Simulation summary

- HfCoZn (Cmcm), +1.5% uniaxial strain along [100]: PBEsol calculated band gap 0.0 eV
- Mg₂Au₄Se₅S₃ (P1): PBEsol0 energy of mixing from MgAu2Se4 and MgAu2S4 in the I41/a structure 4.545 meV/atom
- Ru₃Zn (P6̄m2): r2SCAN density 11.27 g/cm³, mean distance to the nearest neighbour 2.621 Å, lattice constant a 2.711 Å, lattice constant c 8.534 Å, mean distance from the Ru site to its 12 nearest neighbours 2.670 Å
- Hf₅Ru₃ (P4/mmm): PBEsol bulk modulus 175 GPa
- PdAuCoSn₂ (P3m1): r²SCAN+rVV10 density of states within about 0.2 eV of the Fermi level 0.470 states/eV per atom
- ordered Pd₄Sn₀.₅Ge₀.₅ (C2/m): HSE03 volume 17 Å³ per atom
- MgZn₅Te₆ (P3m1): GW (G₀W₀@PBEsol) calculated band gap 2.2 eV
- CaPdO₃ (Cmcm): GW (G₀W₀@r²SCAN) calculated band gap 2.1 eV
- fluorite-type CoSi2 (Fm-3m): PET-OMAD-S (machine-learned potential) volume 12 Å³ per atom [expt.: volume 12.87 Å³/atom (diffraction)]
- Ta₄Nb₂C₃ (P3m1): HSE06 (remark: doubtful: it includes the strain energy of another functional's geometry) formation energy -0.8 eV per atom
- GaAl₃P₃Sb (Cm): GFN1-xTB (tight binding) (remark: without LO-TO splitting) highest zone-center phonon frequency 403 cm⁻¹
- Ag₃InGa₂O₆ (C2/m): LDA formation energy -1.5 eV per atom
- SnBrI₃ (P2₁): r²SCAN+D3(BJ) lowest optical phonon at the zone centre (negative if imaginary) 13.29 cm⁻¹
- Hf₂Pb (I4/mmm): HSE06 formation energy -0.1 eV per atom
- antiperovskite La₃AlC: PET-OMat-S (machine-learned potential) formation energy -0.2 eV per atom
- Ti2SiC (P63/mmc): HSE06 formation energy -0.9 eV per atom
- Zr₂PtAl₃ (P3m1): r2SCAN density of states within about 0.2 eV of the Fermi level 0.646 states/eV per atom
- ZrPt₂SSe₅ (P3m1), +1.5% uniaxial strain along [0001]: LDA+SOC density of states within about 0.2 eV of the Fermi level 0.147 states/eV per atom
- RbPSe₃ (Immm): r2SCAN lowest optical phonon at the zone centre (negative if imaginary) 23.61 cm⁻¹
- Mg2Cd3Se2Te3 (Imm2): r2SCAN hole mass (harmonic mean over directions) 0.366 m_e
- ordered LiCl₀.₇₅Br₀.₂₅ (Pm3̄m): PBEsol mean electronic relative permittivity 3.186, long-wavelength refractive index (mean over directions) 1.785, birefringence (extraordinary less ordinary index) 0.000
- SrCaMo2O8 (I-4): LDA (remark: doubtful) mean electron effective mass 2.80 electron masses
- C (R3̄m): vdW-DF-C09 (remark: doubtful: the k-mesh, or the interpolation on it, may be too coarse; without LO-TO splitting) highest zone-center phonon frequency 1609 cm⁻¹ [expt.: C (diamond, Fd-3m): highest zone-centre phonon 1331 cm⁻¹ (Raman)]
- Zn₃HfTi₂N₆ (C2/m): HSE06 density 7.489 g/cm³, mean distance to the nearest neighbour 2.108 Å, lattice constant a 5.332 Å, lattice constant b 9.274 Å, lattice constant c 5.259 Å, β of the conventional cell 109.0 °
- Mg₂NiPd₃Al₂ (I4mm): r2SCAN formation energy -0.7 eV per atom
- Ta₂CoAl₃ (R3̄m), at 10 GPa: HSE06 calculated band gap 0.0 eV
- AlB2-type HfB₂, +3% uniaxial strain along [11-20], other dimensions held: TM density of states within about 0.2 eV of the Fermi level 0.099 states/eV per atom, energy relative to the unstrained cell 16.30 meV/atom, uniaxial stress, positive in tension 17.46 GPa
- SrCdS₂O₈ (R3̄): r2SCAN lowest optical phonon at the zone centre (negative if imaginary) 76.89 cm⁻¹, mean electronic relative permittivity 2.810, long-wavelength refractive index (mean over directions) 1.676, birefringence (extraordinary less ordinary index) -0.012
- HfSiO₄ (P6₃mc): PBEsol elastic constant C33 147.8 GPa, elastic constant C44 19.39 GPa, Poisson's ratio (Hill average) 0.408, longitudinal speed of sound in a polycrystal 6.607 km/s, transverse speed of sound in a polycrystal 2.601 km/s, elastic Debye temperature 308.8 K
- Al2BPAs2 (P3m1), at 9 GPa: HSE06 calculated smallest direct gap 1.367 eV
- KRbLaAsSe₄ (P2/m): HSE06 calculated band gap 1.8 eV
- Sn₂CuIn (P4/mmm): r²SCAN-L (remark: doubtful) mean Fermi velocity 9.973 10⁵ m/s